A15 Mo3Ga | DFT-r2SCAN | cell length a: 4.939 angstrom | theoretical density: 9.854 g cm⁻³ | mean nearest-neighbour distance: 2.543 angstrom [measured: a = 4.932 Å (cubic)]
pyrite-type osmium ditelluride | DFT-PBEsol | theoretical density: 11.32 g cm⁻³ | mean nearest-neighbour distance: 2.645 angstrom | cell length a: 6.394 angstrom | average Os-site bond length (6 nearest neighbors): 2.645 angstrom [measured: a = 6.37 Å (C2 (pyrite type))]
B2 MgAg (Pm-3m, no. 221), (001) plane strained biaxially by +4.5% | PBE+D3(BJ) | electronic DOS in a window of about ±0.2 eV centered on the Fermi energy: 0.288 states/eV per atom | average v_F: 12.44 10⁵ m/s | intraband plasma frequency ω_p (isotropic average): 8.470 eV | basal-plane Drude plasma energy ħω_p: 8.488 eV | unscreened plasma frequency along c: 8.434 eV | direction-averaged resistivity scaling figure of merit (ρ_0λ): 9.123 10⁻¹⁶ Ω m²
KLi3I4 (Pm-3m) | PET-OMAD-S (machine-learned potential) | formation enthalpy: -1.31 eV/atom
rutile magnesium fluoride (P4_2/mnm, no. 136), -2% axial strain in the [001] direction | DFT-PBEsol | lowest Γ-point phonon frequency excluding acoustic modes (imaginary reported as negative): 76.38 cm-1 | orientation-averaged phonon thermal conductivity at 300 K: 21.14 W m⁻¹ K⁻¹ | phonon thermal conductivity κ_ph in the plane normal to c at 300 K: 17.03 W m⁻¹ K⁻¹ | c-axis phonon thermal conductivity κ_ph at T = 300 K: 29.37 W m⁻¹ K⁻¹ | κ_l,avg (300 K, no isotope scattering): 21.43 W m⁻¹ K⁻¹ [measured: unstrained MgF2 (P42/mnm): thermal conductivity = 14.6 W/(m K) (polycrystal, Irtran 1), thermal conductivity = 21 W/(m K) (single crystal, in the basal plane), thermal conductivity = 30 W/(m K) (single crystal, along c)]
Sr2PdO3 (Immm, no. 71) | DFT-PBEsol | cell length a: 3.521 angstrom | lattice constant b: 3.972 angstrom | lattice parameter c: 12.71 angstrom | theoretical density: 6.161 g cm⁻³ | mean nearest-neighbour distance: 2.157 angstrom [measured: a = 3.539, b = 3.985, c = 12.847 Å (diffraction, on the paper's own axes), density = 6.06 g/cm³ (X-ray density, X-ray powder diffraction)]
GaBAs2 (R3m, no. 160), (0001) plane strained biaxially by +2.4% | DFT-r2SCAN | cell length a: 3.785 angstrom | lattice parameter c: 18.25 angstrom | theoretical density: 5.067 g cm⁻³ | mean nearest-neighbour distance: 2.198 angstrom | shortest As–X distance (X in the first shell): 2.068 angstrom | longest As–X distance (X = first-shell neighbor): 2.440 angstrom
TiMo2Pt (P42/mmc) | EAM (force field) | bulk modulus: 210 GPa
rock-salt SnTe (Fm-3m), at 1.5 GPa | r2SCAN+SOC | volume per atom: 31.3 Å³ per atom [measured: SnTe (Fm-3m) at ambient pressure: volume = 31.55 Å³/atom (diffraction)]
CuAl3 (P4/mmm, no. 123) | DFT-PBE | volume per atom: 15.1 Å³ per atom
C54 TiSi2 (Fddd) | DFT-PBE | volume per atom: 14.2 Å³ per atom [measured: volume = 14.14 Å³/atom (diffraction)]
merenskyite (palladium ditelluride), (0001) plane strained biaxially by +1.6% | DFT-r2SCAN | ρ_0λ within the basal plane: 13.68 10⁻¹⁶ Ω m² | ρ_0λ along c: 16.35 10⁻¹⁶ Ω m² | strain energy: 4.900 meV atom⁻¹ | ⟨σ_∥⟩ (tension positive): 1.965 GPa
ordered Ga0.5Al0.5N (P3m1, no. 156), (0001) plane strained biaxially by +2.4% | GW (G0W0 from PBE) | calculated direct gap E_g,dir: 3.923 eV
xenotime-type lutetium arsenate | DFT-PBEsol | volume per atom: 12.7 Å³ per atom [measured: volume = 12.53 Å³/atom (diffraction)]
rock-salt scandium nitride (Fm-3m, no. 225) | DFT (LDA) | volume per atom: 10.8 Å³ per atom [measured: volume = 11.39 Å³/atom (diffraction)]
cubic boron arsenide (F-43m, no. 216), at 6 gigapascals | HSE06@PBE | calculated E_g: 1.80 eV [measured: BAs (cubic, F-43m) at ambient pressure: band gap = 1.81 eV]